First-principles data

- Ga1 Ir1 Li2 in F-43m, pH: 1: a Pourbaix diagram (r2SCAN, with tabulated energies of ions and oxides) thermodynamic driving force for aqueous decomposition at pH 1 and a potential of 0.5 V 2.30 eV per atom, dissolved plus gaseous atom fraction on an O- and H-free basis (pH = 1, E = 0.5 V) 75 %, volume of oxygen-bearing solid decomposition products relative to the original volume at 0.5 V and pH 1 0.0